Calculated properties

compound & symmetry & system & functional & volume [Å³/atom] & expt. \\
\hline
C₁₄H₁₀Ga₂Cl₄O₄ & P-1, no. 2 & - & r²SCAN+D4 & 13.2 & - \\
C₁₆H₁₁BrO & P1, no. 1 & - & rVV10 & 10.2 & - \\
NbSe₅V & P4/nmm, no. 129 & - & r²SCAN & 28.6 & - \\
C₂H₂N₆O₄ & P2₁/c, no. 14 & 2 GPa & rVV10 & 9.9 & C2H2N6O4 (P21/c) at ambient pressure: volume 11.47 Å³/atom (293 K, diffraction) \\
Cd₂Hg₂S₂SeTe & Amm2, no. 38 & - & Stillinger-Weber (force field) & 27.7 & - \\
NiAgCo3 & Cm & - & MACE-MPA-0 (machine-learned potential) & 12.4 & - \\
Mg6Zr3Sc5 & Amm2 & Amm2 order with 50% unlike pairs & MACE-MPA-0 (machine-learned potential) & 23.3 & - \\
MnB4 & Immm & +1.2% biaxial strain in the (100) plane & PBEsol & 7.3 & unstrained MnB4 (C2/m): volume 7.33 Å³/atom (diffraction) \\